Computed values

| Crystal | Space group | Case | Theory | Remark | Result | measured |
|---|---|---|---|---|---|---|
| alpha-Sr2VO4 | - | - | r2SCAN+rVV10 | - | theoretical band-gap energy 0.00 eV | Sr2VO4 (I4/mmm): band gap 0.2 eV (film, optical conductivity) |
| In4P2AsSb | P3m1, no. 156 | - | DFT-LDA | without LO-TO splitting | ω_max(Γ) 319 cm^-1 | - |
| Ti2VMoN2 (titanium vanadium molybdenum nitride) | Imm2, no. 44 | uniaxial strain ∥ [001]: -3% | DFT (PBEsol) | - | lowest q = 0 optical phonon frequency ν_opt (minus sign if imaginary) 171.4 cm^-1 | - |
| CuHg2InS4 (copper mercury indium sulfide) | Cm, no. 8 | - | DFT (PBEsol) | without LO-TO splitting | ω_max(Γ) 313 cm^-1 | - |
| TaTi2AlB8 | P6/mmm | - | PET-OMAD-S (machine-learned potential) | - | bulk modulus K 239 GPa | - |
| Ba4MgSe5 (barium magnesium selenide) | R-3m, no. 166 | - | mBEEF | - | conduction-band effective mass 0.48 m_0 | - |
| CoGa2 intermetallic | P4/mmm, no. 123 | - | r2SCAN+rVV10 | - | theoretical band-gap energy 0.00 eV | - |
| Ir5InAl4 | P4/mmm | - | r2SCAN meta-GGA | - | theoretical band-gap energy 0.00 eV | - |
| Li2HgSiSSe3 | Cm | - | DFT (PBEsol) | - | conduction-band effective mass 0.18 m_0 | - |
| Na2MoF5 (sodium molybdenum fluoride) | P4/mmm, no. 123 | - | TASK | not the ground state | magnetization M 0.38 μB/atom | - |
| CaAlAs (calcium aluminum arsenide) | I4/mmm, no. 139 | - | DFT-LDA | - | N(E) within ~0.2 eV of E_F 0.475 states/eV per atom | - |
| chalcopyrite ZnGeSb2 | I-42d, no. 122 | (001) plane strained biaxially by -3% | r2SCAN meta-GGA | - | strain energy per atom 14.77 meV atom⁻¹; average in-plane normal stress (+ tensile, − compressive) -2.884 GPa | - |
| HfPt2 | Cmcm | - | HSE06 hybrid DFT | - | E_form -1.20 eV per atom | - |
| RuPtO4 | Cmmm | - | DFT-LDA | - | N(E) within ~0.2 eV of E_F 0.636 states/eV per atom | - |
| AgSbF6 | R-3 | at 12 GPa | PET-MAD-S 1.6 (machine-learned potential) | without LO-TO splitting | ω_max(Γ) 678 cm^-1 | - |
| Ca4Zn | I4/mmm | - | HSE06 hybrid DFT | - | volume 36.2 Å³/atom | - |
| TaNb5 intermetallic | C2/m, no. 12 | - | PBEsol+DMFT | - | largest persistent d-electron local moment in the paramagnet 0.154 Bohr magnetons; maximum short-time (τ = 0) d-shell moment 1.742 Bohr magnetons; quasiparticle mass enhancement 1.099 | - |
| HfSn2O6 (hafnium tin oxide) | R-3, no. 148 | under 2 GPa pressure | rVV10 | without LO-TO splitting | ω_max(Γ) 588 cm^-1 | - |
| SrAgBi | I41md | at 2 GPa | DFT (PBEsol) | - | theoretical band-gap energy 0.00 eV | - |
| TiNbRu3Ag intermetallic | Amm2, no. 38 | - | SCAN | - | N(E) within ~0.2 eV of E_F 0.571 states/eV per atom | - |
| AuS2 (gold sulfide) | Pa-3, no. 205 | - | r2SCAN meta-GGA | - | theoretical band-gap energy 0.00 eV | - |
| ZrRu2N3 | P4/mmm | - | r2SCAN+rVV10 | - | volume 10.6 Å³/atom | - |
| Sr4Mg2BiAsSb2 | Pm, no. 6 | constrained to the Ba4Mg2BiAsSb2 lattice | HSE06 hybrid DFT | - | theoretical band-gap energy 1.28 eV | - |
| AlB2-type CrB2 | P6/mmm, no. 191 | under biaxial strain of +2.25% in the (11-20) plane, other dimensions fixed | DFT (PBEsol) | - | lowest q = 0 optical phonon frequency ν_opt (minus sign if imaginary) 385.4 cm^-1 | - |
| HfPb2GeO8 | Cmm2, no. 35 | constrained to the HfSn2GeO8 lattice | HSE06 hybrid DFT | - | theoretical direct gap E_g,dir 2.570 eV | - |
| Ta2GaC MAX phase | P63/mmc, no. 194 | uniaxial strain ∥ [1-100]: +2.4%, transverse dimensions constant | OFR2 | - | N(E) within ~0.2 eV of E_F 0.409 states/eV per atom | - |
| HfZrS2Te2 | P-3m1, no. 164 | (0001) plane strained biaxially by +1% | HSE06 hybrid DFT | - | theoretical band-gap energy 0.00 eV | - |
| WGe2 (tungsten germanide) | I4/mmm, no. 139 | (001) plane strained biaxially by +1% | DFT (PBEsol) | - | volume 15.1 Å³/atom | - |
| Ca2TiPbO6 (calcium titanium lead oxide) | Fm-3m, no. 225 | - | mBEEF | - | volume 13.0 Å³/atom | - |
| CsRbK2Cl4 (cesium rubidium potassium chloride) | P2/m, no. 10 | - | HSE06 hybrid DFT | - | volume 36.0 Å³/atom | - |
| La3CuGe3 (lanthanum copper germanide) | Imm2, no. 44 | - | DFT (PBEsol) | - | lowest q = 0 optical phonon frequency ν_opt (minus sign if imaginary) 52.18 cm^-1 | - |
| SeOF2 | Pca21 | at 4 GPa | evGW@r2SCAN | - | theoretical direct gap E_g,dir 6.916 eV | - |